DFT results

compound	space group	system	lab value	method	remark	result
simple cubic Bi	-	-	Bi (R-3m): volume 34.99 Å³/atom (4 K, diffraction)	BLYP	-	cell volume per atom 38.0 Å^3/atom
TiRh	Pm-3m	on the lattice of FeRh	unstrained TiRh (phase not stated): band gap 0 eV (a metal, no gap)	DFT-PBE	-	calculated band gap 0.00 eV
ZrTi2NbN4	#10	-	-	DFT-PBEsol	-	ΔH_f -1.75 eV atom⁻¹
CoNiTe2	#164	-	-	SevenNet-l3i5 (machine-learned potential)	-	cell volume per atom 18.0 Å^3/atom
NaAgH2O2	#6	-	-	SevenNet-l3i5 (machine-learned potential)	-	cell volume per atom 11.6 Å^3/atom
KScPb2O6	#38	P = 12 GPa	-	DFT-r2SCAN	-	lattice constant a 8.234 Å; unit cell dimension b 5.739 Å; cell parameter along the c axis 5.859 Å; ρ 7.130 g/cm^3; average nearest-neighbor distance 2.118 Å; shortest bond length from Pb to its first coordination sphere 2.052 Å
LiAgTa2O6	R3	-1% biaxial strain in the (0001) plane	-	MACE-MPA-0 (machine-learned potential)	-	cell volume per atom 11.8 Å^3/atom
CsCl-type CsBr	Pm-3m	on the lattice of CsCl	unstrained CsBr (Pm-3m): band gap 7.3 eV	DFT-r2SCAN	-	calculated direct band gap 5.237 eV
ferroelectric LiTaO3	R3c	-1.2% biaxial strain in the (0001) plane	-	DFT-PBE	-	strain-induced change in total energy 2.575 meV atom⁻¹; mean biaxial stress (tension positive) -2.867 GPa
In2GaAlSb4	#156	under biaxial strain of +2.4% in the (0001) plane	-	DFT-PBEsol	-	lattice strain Δd/d_0 of the (0001) planes -1.208 %
Bi2Se	#164	under biaxial strain of +3% in the (10-10) plane	-	DFT-PBE	-	mean biaxial stress (tension positive) 1.443 GPa
YAl3N4	#47	-	-	DFT-PBEsol	-	cell volume per atom 10.0 Å^3/atom
K2NCl	#187	-	-	DFT-PBE	doubtful	cell parameter along the c axis 13.15 Å; average of the 6 shortest interatomic distances from the K site 3.174 Å
GaAl2AsSb2	#156	under biaxial strain of -1% in the (11-20) plane	-	PET-MAD-S 1.6 (machine-learned potential)	-	cell volume per atom 26.7 Å^3/atom
MnPd	#12	P = 12 GPa	MnPd (P4/mmm) at ambient pressure: volume 14.84 Å³/atom (diffraction)	PET-OMat-S (machine-learned potential)	doubtful: it relaxed to a cell whose proportions differ from the given one's by over 8%	cell volume per atom 12.8 Å^3/atom
GaAl2PAs2	I-4m2	-	-	DFT-PBE	without LO-TO splitting	maximum zone-center phonon frequency (no LO-TO splitting) 405 cm-1